{"formula": "orthorhombic Cu6Au5Ni(010)", "sg": "No. 65", "case": "d_slab = 17.5 Å", "xc": "DFT-r2SCAN", "work function Φ [eV]": 4.89}
{"formula": "monoclinic Ni3Pt4Fe2", "sg": "No. 12", "xc": "DFT-PBEsol", "speed of sound (longitudinal, polycrystalline) [km/s]": 4.947, "transverse elastic wave velocity in the polycrystal [km/s]": 2.556, "elastic Debye temperature θD [K]": 363.8}
{"formula": "cubic AlCuNiCo", "sg": "No. 216", "case": "Sn dopant on an Al site (Sn_{Al}), 1 of 8 replaced", "xc": "DFT-r2SCAN", "substitutional energy [eV]": 1.19}
{"formula": "monoclinic PbCaSr2S4", "sg": "No. 10", "case": "neutral vacancy on the S sublattice (V_{S}) (next to 1 Ca, 2 Pb and 3 Sr), supercell size: 32 atoms", "xc": "SCAN0", "calculated largest energy gap near the Fermi level [eV]": 2.457, "calculated ε(lowest unoccupied) − ε(highest occupied) [eV]": 2.457}
{"formula": "Al4PAs3", "sg": "I-42m", "case": "Ge substituting for P, 1 in 5", "xc": "DD-RSH-CAM", "remark": "doubtful", "total spin moment ms of the cell [μ_B]": 1, "highest spin magnetic moment among all atomic sites [μ_B]": 0.143}
{"formula": "tetragonal SnTiZr(100)", "sg": "No. 129", "case": "d_slab = 9.9 Å", "xc": "DFT-r2SCAN", "specific surface energy [J/m²]": 1.94}
{"formula": "MgCd4HgTe6", "sg": "Cm", "case": "Cl substituting for Te (site 1 of 6), 1 in 18", "xc": "DFT-r2SCAN", "substitutional energy [eV]": 0.30}
{"formula": "monoclinic MgK2GeS4(100)", "sg": "No. 5", "case": "d_slab = 3.5 Å", "xc": "WC", "remark": "doubtful: it includes the strain energy of another functional's geometry", "specific surface energy [J/m²]": 0.35}
{"formula": "monoclinic Ga2InTe2Se", "sg": "No. 8", "case": "sheet, 1L", "xc": "optB88-vdW", "ionization energy [eV]": 5.12}
{"formula": "monoclinic AlIn5P4As2", "sg": "No. 6", "case": "Ge dopant on a P site (Ge_{P}) (site 3 of 4), 1 of 16 replaced", "xc": "DFT-HSE06", "remark": "doubtful", "substitutional energy [eV]": 1.98}
{"formula": "A15 PtV3", "case": "Cr dopant on a Pt site (Cr_{Pt}), 1 of 8 replaced", "xc": "DFT-r2SCAN", "lattice parameter a [Å]": 4.771, "average nearest-neighbor distance at the 12-coordinate dopant site [Å]": 2.610, "volumetric strain based on volume per atom [%]": -0.816}
{"formula": "trigonal InGeO3", "sg": "No. 162", "xc": "N12-SX", "calculated largest energy gap near the Fermi level [eV]": 2.866, "calculated ε(lowest unoccupied) − ε(highest occupied) [eV]": 2.866}
{"formula": "Pt4Cu5Ge", "sg": "P-1", "case": "neutral Pt vacancy (next to 8 Cu, 1 Ge and 3 Pt), 30-atom cell, from the pure elements", "xc": "DFT-r2SCAN", "defect formation enthalpy ΔHf [eV]": 1.59}
{"formula": "tetragonal NiPt4Co(110)", "sg": "No. 123", "case": "d_slab = 7.7 Å", "xc": "DFT-PBEsol", "specific surface energy [J/m²]": 2.44}
{"formula": "tetragonal IrNb2Si2", "sg": "No. 127", "xc": "DFT-HSE06", "DOS near EF (about ±0.2 eV) [states/eV per atom]": 0.653}
{"formula": "tetragonal Sn3ZnMg4(110)", "sg": "No. 123", "case": "d_slab = 11.3 Å", "xc": "N12", "calculated VBM–CBM gap [eV]": 0.00}
{"formula": "Ba3Mg3Au6Zn2Cd", "sg": "C2", "xc": "DFT-PBEsol", "volume [Å³/atom]": 23.8}
{"formula": "tetragonal AuNiBaP", "sg": "No. 129", "xc": "r2SCAN+SOC", "DOS near EF (about ±0.2 eV) [states/eV per atom]": 0.631}
{"formula": "orthorhombic Ga2CuAsSe2", "sg": "No. 36", "xc": "r2SCAN+D3(BJ)-ATM", "volume [Å³/atom]": 22.2}
{"formula": "Sr2Ni2Pd4Sn", "sg": "C2", "xc": "PET-OMat-S (machine-learned potential)", "E_f [eV per atom]": -0.38}
{"formula": "Co2Al5", "sg": "P63/mmc", "case": "Pb substituting for Al (next to 6 Al and 6 Co), 1 in 20", "xc": "DFT-r2SCAN", "DOS near EF (about ±0.4 eV) [states/eV per atom]": 0.290}
{"formula": "orthorhombic Cu3SrBaO5", "sg": "No. 38", "xc": "r2SCAN-L", "DOS near EF (about ±0.4 eV) [states/eV per atom]": 0.277}
{"formula": "dittmarite-type KH2MnPO5(100)", "case": "d_slab = 8.5 Å", "xc": "DFT-HSE06", "remark": "not the ground state", "calculated VBM–CBM gap [eV]": 4.13}
{"formula": "hexagonal Al2C", "sg": "No. 194", "case": "neutral vacancy on the C sublattice (V_{C}), supercell of 54 atoms, under carbon-rich conditions", "xc": "DFT-HSE06", "remark": "doubtful: it includes the strain energy of another functional's geometry", "defect formation enthalpy ΔHf [eV]": 2.50}
{"formula": "Nb2Fe", "sg": "I4/mmm", "case": "(100) surface, 4.7 Å film", "xc": "N12", "work function Φ [eV]": 3.60}
{"formula": "orthorhombic Rh3GeBi2(100)", "sg": "No. 36", "case": "d_slab = 11.6 Å", "xc": "r2SCAN+D3(BJ)", "work function Φ [eV]": 4.34}
{"formula": "SrSiAs2", "case": "(110) film, about 10 Å thick (on the ordered crystal's own axes)", "xc": "WC", "electron affinity (EA) [eV]": 2.94}
{"formula": "orthorhombic Hg2MgSSe2(010)", "sg": "No. 36", "case": "d_slab = 10.9 Å", "xc": "r2SCAN+D3(BJ)-ATM", "calculated VBM–CBM gap [eV]": 1.38}
{"formula": "monoclinic Zn2IrTi", "sg": "No. 11", "xc": "DFT-r2SCAN", "DOS near EF (about ±0.2 eV) [states/eV per atom]": 0.367}
{"formula": "tetragonal NiCoTa", "sg": "No. 107", "xc": "MVS", "magnetization M [μB/atom]": 0.18}
{"formula": "monoclinic Pt4S4Se3Te", "sg": "No. 6", "case": "Sb dopant on a S site (Sb_{S}) (site 3 of 4), 1 of 8 replaced", "xc": "HSEsol", "DOS near EF (about ±0.4 eV) [states/eV per atom]": 0.150}
{"formula": "MgBi2O6", "sg": "P42/mnm", "xc": "GW (G0W0@r2SCAN)", "calculated lowest direct band-gap energy E_dir [eV]": 1.053, "experimental value": "band gap 1.66 eV (trirutile, powder, UV-Vis diffuse reflectance)"}